DFT results

## Sn3GeSi2N8 (space group Pm, no. 6), neutral N vacancy defect (Vac_N) (site 8 of 8), relative to the pure elements, supercell of 28 atoms
LAK results
remark: doubtful: it includes the strain energy of another functional's geometry
ΔEf: 1.48 eV

## palladium ditelluride (PdTe2) (space group Pa-3, no. 205)
DFT-PBEsol results
V/N: 23.7 Å³ per atom
expt.: PdTe2 (P-3m1): volume 23.90 Å³/atom (113 K, diffraction)